First-principles data

PBE+D3(BJ) run on BiAs, thin film exposing the (100) face, thickness ≈ 11 Å finished: calculated Eg = 0.00 eV
HSE06 run on ordered InP0.5As0.5 in R3m, #160, (11-20) surface plane, 10.6 Å slab finished: calculated Eg = 1.53 eV
RPBE run on monoclinic Ga2O3 finished: calculated Eg = 2.36 eV; vs observed: band gap 4.9 eV (direct)
r2SCAN run on Ga2NAs in Pmn21, #31, (100) surface plane, 5.4 Å slab finished: calculated Eg = 1.27 eV
HSE06 run on Bi, thin film exposing the (11-20) face, ~12 Å thick, outermost Bi replaced by In finished: calculated Eg = 0.00 eV
PBE run on BiSb3SeTe5 in Cm, #8 finished: calculated Eg = 0.38 eV
PBE run on CoGa3 in P42/mnm, #136, (100) surface plane, 15.7 Å slab finished: calculated Eg = 0.00 eV; vs observed: bulk CoGa3 (tetragonal, P42/mnm): band gap 0 eV (a metal, no gap)
PBE+D3(BJ) run on ZnGa2S4 in I-42m finished: calculated Eg = 2.18 eV
HSE06@PBE run on ordered In0.25Al0.25Ga0.5P in Cm, #8, (010) surface plane, 7.9 Å slab finished: calculated Eg = 2.43 eV
r2SCAN run on GeSb2Te4 in R3m, #160, freestanding sheet, 1 monolayer finished: calculated Eg = 0.53 eV
HSE03 run on ordered AlAs0.25P0.25Sb0.5 in Pm, #6 finished: calculated Eg = 0.95 eV
PBE+D3(BJ) run on Hf2TiSnS8 in P2/m, #10 finished: calculated Eg = 0.15 eV
r2SCAN run on SmOCl in P4/nmm finished: calculated Eg = 0.17 eV; vs observed: optical gap 4.74 eV (tetragonal layered, DyOCl-type, powder, diffuse reflectance spectroscopy)
LDA run on KYF2I2 in R3m, #160, freestanding sheet, 2-layer slab finished: calculated Eg = 0.00 eV
HSE06@PBE run on ordered Si0.5Ge0.5 in Pmma, #51, (001) surface plane, 5.5-Å-thick slab passivated with hydrogen finished: calculated Eg = 2.61 eV; vs observed: Si0.5Ge0.5 (alloy, amorphous): optical gap 1.43 eV (film, hydrogenated a-Si,Ge:H, about 50 at.% Ge, magnetron sputtered, Tauc plot)
r2SCAN+D3(BJ) run on ScAlSe3 in P3m1 finished: calculated Eg = 1.77 eV
HSE06@PBE run on HfSiC2 in R3m, #160 finished: calculated Eg = 2.06 eV
RPBE run on ScAlN2 in P3m1 finished: calculated Eg = 2.96 eV
LDA run on ordered Si0.5Ge0.5SSe in P1, #1 finished: calculated Eg = 1.28 eV
PBE run on 4H-Ag, (0001) surface plane, 11.9 Å slab finished: calculated Eg = 0.00 eV; vs observed: bulk Ag (Fm-3m): band gap 0 eV (a metal, no gap)
PBE+D3 run on ordered ZnSe0.5Te0.5 in P3m1, #156, (11-20) surface plane, 6.2 Å slab finished: calculated Eg = 2.18 eV; vs observed: bulk ZnSe0.5Te0.5 (alloy, F-43m): band gap 2.12 eV
PBE0@PBE run on gamma-InSe in R3m, #160, freestanding sheet, 3-layer slab finished: calculated Eg = 1.89 eV; vs observed: InSe (layered, R3m): band gap 1.25 eV (few layers, 300 K, photocurrent spectroscopy)
HSE06 run on ordered GeS0.2Se0.2Te0.6 in Cm, #8 finished: calculated Eg = 0.92 eV
HSE06@PBE run on ordered Mg0.5Zn0.5O in Pmc21, #26 finished: calculated Eg = 3.87 eV; vs observed: Mg0.5Zn0.5O (alloy): band gap 4.5 eV (film)